Calculations on an ordered Cd0.5Zn0.5O(11-20) slab [R3m] (thickness t = 6.7 Å) with DFT (PBEsol) yield a surface energy of 0.75 J/m². With HSE03, we obtain for a Pb2SnS2Te(11-20) slab [P3m1] (thickness t = 8.7 Å) a computed smallest direct gap of 1.478 eV. With DFT-LDA, we obtain for ordered In0.5Ga0.5As0.5Sb0.5 [R3m] a volume of 27.8 Å³ per atom. Calculations on the (001) surface of KNaTe [Pnma] (18.8 Å film) with DFT (PBE) yield a computed smallest direct gap of 1.810 eV. With DFT (PBEsol), we obtain for the (1 0 1) facet of Zr2Si (dizirconium silicide) [I4/mcm] (thickness t = 6.2 Å) a work function of 3.34 eV. With revPBE, we obtain for a Zr2AlN3(0 0 1) slab [I4/mmm] (thickness t = 13.3 Å) a density of states within about 0.2 eV of the Fermi level of 0.318 states/eV per atom. With rev-vdW-DF2, we obtain for a sheet of 1T-TiSe2 [P-3m1] (2 layers) a computed band gap of 0.00 eV. Experiment gives TiSe2 (normal phase, 2 trilayers, P-3m1) a band gap of 0.05 eV (few layers, film, 2 layers, 300 K, ARPES lineshape fitting). With r2SCAN+D3(BJ), we obtain for an atomically thin sheet of ordered In0.5Ga0.5S [R3m] (1-layer slab) (remark: doubtful) an electron affinity of 4.13 eV. Calculations on Ta5NbN3 [Cm] with DFT (PBEsol) yield a density of states within about 0.4 eV of the Fermi level of 0.379 states/eV per atom. With r2SCAN meta-GGA, we obtain for Ti_Y in YNbO4 (yttrium niobate) [P2/c] (substitution level 1/4) a lattice constant a of 5.049 Å, a lattice constant b of 5.524 Å, a lattice constant c of 5.215 Å, a mean distance from the doped site to its 8 nearest neighbours of 2.342 Å and a change in volume per atom of -1.248 %. With PBE+D3, we obtain for Si_As (site 3 of 3) in ordered AlAs0.5Sb0.5 [P1] (substitution level 1/6) (remark: doubtful: it includes the strain energy of another functional's geometry) a substitution energy of 1.59 eV. With DFT-LDA, we obtain for neutral Sb_Te (3-fold site) in a sheet of AsSbSTe2 (+1.6% in-plane biaxial strain, 35-atom supercell) a height between the outermost atoms of 6.968 Å, a mean outward shift of the defect site's first shell of neighbours of -0.163 Å and a largest shift of a host atom of 0.311 Å. Calculations on Co2Cu3 [R-3m] with DFT (PBE) yield a density of states within about 0.4 eV of the Fermi level of 0.858 states/eV per atom, a spin polarisation near the Fermi level of -59.76 % and a largest spin moment on one atom of 1.664 μB. Calculations on Ta2VC3 [Immm] with PET-MAD-S 1.6 (machine-learned potential) yield a bulk modulus of 250 GPa. Calculations on ordered Mg0.25Zn0.75O [Pm-3m] with DFT (PBE) yield an energy of formation of -1.65 eV per atom. With DFT (PBEsol), we obtain for a Na2ClF(1 1 0) slab [P4/mmm] (thickness t = 13.3 Å) an electron affinity of 1.38 eV.